Crystal & Space group & System & Functional & Remark & Result & lab value \\
\hline
tetragonal Sn2CdBeP4 & I-4 & - & TASK & - & electron effective mass m* 0.27 m₀ & - \\
chalcopyrite CdP$_2$Si & - & - & r2SCAN meta-GGA & - & length of lattice vector a 5.694 Å; c 10.48 Å; mass density 3.957 g/cm^3; avg. NN distance r$_{NN}$ 2.334 Å; mean separation ⟨d⟩ between cadmium and its 4 closest neighbors 2.567 Å & a = 5.678 Å, density = 4 g/cm³ (chalcopyrite) \\
Al$_2$W$_5$ & R-3m, no. 166 & - & HSE06 hybrid DFT & without LO-TO splitting & maximum zone-center phonon frequency (no LO-TO splitting) 319 cm^-1 & - \\
ordered Hf$_3$Te$_{0.5}$Se$_{1.5}$ & Amm2, no. 38 & under biaxial strain of +1.5% in the (001) plane, other dimensions fixed & optB88-vdW & - & density of states within about 0.2 eV of the Fermi energy 0.373 states/eV per atom & - \\
ordered ZnS$_{0.75}$Te$_{0.125}$Se$_{0.125}$ & Pm, no. 6 & - & r2SCAN meta-GGA & - & lowest ω$_{opt}$(Γ) (< 0 if imaginary) 58.95 cm^-1 & - \\
CaO$_3$Zr & R-3c, no. 167 & - & GW (G0W0@HSE06) & - & computed lowest direct bandgap 6.120 eV & - \\
WC-type BRu & - & -1% biaxial strain parallel to (10-10) & r2SCAN meta-GGA & - & c 2.817 Å; mass density 9.367 g/cm^3; avg. NN distance r$_{NN}$ 2.164 Å; minimum first-shell coordination distance d$_{min}$ of Ru 2.164 Å; longest Ru bond length in the first coordination shell 2.172 Å; perpendicular strain ε$_⊥$ along the (10-10) normal 0.660 % & unstrained BRu (P-6m2): a = 2.851, c = 2.855 Å (experimental value quoted from the source's ref. 10) \\
F & I4/m & - & r2SCAN+D3(BJ) & doubtful & volume per atom 15.8 Å3/atom & - \\
Ba$_2$In & I4/mcm, no. 140 & - & PET-MAD-S 1.6 (machine-learned potential) & - & second-order elastic constant C$_{44}$ 9.53 GPa; ν$_{VRH}$ 0.256; longitudinal sound speed in the polycrystalline material 2.469 km/s; polycrystalline transverse sound velocity 1.413 km/s; Debye temperature Θ$_D$ from the average sound velocity 128.7 K & - \\
GaNbO$_4$ & I-4, no. 82 & +1% axial strain in the [110] direction & DFT (PBEsol) & without LO-TO splitting & maximum zone-center phonon frequency (no LO-TO splitting) 1011 cm^-1 & - \\
ordered Al$_{0.5}$Ga$_{0.5}$Sb$_{0.25}$As$_{0.75}$ & Pmm2, no. 25 & +0.75% biaxial strain parallel to (001) & DFT (PBEsol) & - & lowest ω$_{opt}$(Γ) (< 0 if imaginary) 54.13 cm^-1 & - \\
hexagonal BN & - & -0.5% axial strain in the [11-20] direction & r2SCAN+rVV10 & without LO-TO splitting & maximum zone-center phonon frequency (no LO-TO splitting) 1377 cm^-1 & unstrained BN (hexagonal, AA' stacking, P63/mmc): highest zone-centre phonon = 1366 cm⁻¹ (Raman spectroscopy) \\
ordered Pt$_3$Si$_{0.5}$Ge$_{1.5}$ & C2/m, no. 12 & - & r2SCAN+SOC & - & density of states within about 0.2 eV of the Fermi energy 0.369 states/eV per atom & - \\
Ag2In2Zr2Te5Se & Pm & - & HSE12 & - & computed energy gap 0.46 eV & - \\
ordered FrBa$_{0.5}$Sr$_{0.5}$F$_3$ & Fm-3m, no. 225 & +1% biaxial strain parallel to (111) & HISS & - & computed lowest direct bandgap 8.386 eV; total energy per atom referenced to zero strain 0.688 meV atom⁻¹; mean in-plane stress σ$_∥$ (positive = tensile) 0.473 GPa & - \\
ZrVRu2 & P4/mmm & - & MACE-MPA-0 (machine-learned potential) & - & volume per atom 15.7 Å3/atom & - \\